DFT results

At the DFT-HSE06 level, a two-dimensional structure of S3SnTeTi (lattice parameters set to ZrSnTeS3 values) shows a calculated VBM–CBM gap of 0.0 eV.

At the DFT (LDA) level, BaF2 (barium fluoride) [P6_3/mmc, #194] (P = 4 GPa) shows a volume per atom of 15 Å3/atom. When BaF2 (Fm-3m) at ambient pressure is measured, the volume is 19.86 Å³/atom (diffraction).

According to BEEF-vdW, Gd5IrLaSe2 [Amm2, #38] (remark: doubtful: it includes the strain energy of another functional's geometry) has a formation energy per atom of -0.9 eV/atom.

According to PBEsol+D3, a sheet of SnGeS4 has an E_vac − E_CBM of 5.4 eV.

At the DFT-PBEsol level, Co3Ni2Rh [Amm2, #38] (-2.4% equibiaxial strain in (001)) shows a volume per atom of 11 Å3/atom.

At the DFT-PBEsol level, CuWO3F2 [P21/m] shows a magnetization M of 0.1 μB per atom.

According to MACE-MPA-0 (machine-learned potential), Ge6Pd7Zr4 [Im-3m, #229] has a volume per atom of 17 Å3/atom.

At the DFT-HSE06 level, Cu6Ni [C2/m, #12] (+1.5% axial strain in the [010] direction) shows a volume per atom of 12 Å3/atom.

According to HISS, Ge3Ta5Ti [R3, #146] (+1.6% equibiaxial strain in (0001)) has a volume per atom of 18 Å3/atom.

According to SevenNet-0 (machine-learned potential), AlNb2Ru4Ti [R-3m, #166] has a volume per atom of 15 Å3/atom.

According to DFT-HSE06, Al2InAs3 [Cmc21] (+0.75% uniaxial strain along [001]) has a lattice constant a of 12.29 Å, a lattice parameter b of 7.098 Å, a cell length c of 6.792 Å, a ρ of 4.413 g/cc, a ⟨d_NN⟩ of 2.488 Å and a minimum first-shell coordination distance d_min of In of 2.640 Å.

At the mBEEF level, TiFeRhGe [F-43m] (on the lattice of MnFeRhGe) shows a magnetization M of 0.2 μB per atom.

At the rev-vdW-DF2 level, Ge3SSe3Te2 [Cm, #8] shows a calculated VBM–CBM gap of 0.0 eV.

At the RPA@PBEsol level, CoRhRu [P3m1, #156] (remark: doubtful: it includes the strain energy of another functional's geometry) shows a formation energy per atom of 0.0 eV/atom.

According to DFT-r2SCAN, Co2Cu2Ti [R-3m, #166] has a DOS within ~0.2 eV of E_F of 0.618 states/eV per atom, a spin polarization near the Fermi level of -7.72 % and a maximum atom-resolved spin moment of 1.434 μB.

According to r2SCAN+rVV10, La4PdPtZn2 [Pmm2, #25] (lattice parameters set to La4PtNi2Pd values) has a DOS within ~0.2 eV of E_F of 0.926 states/eV per atom.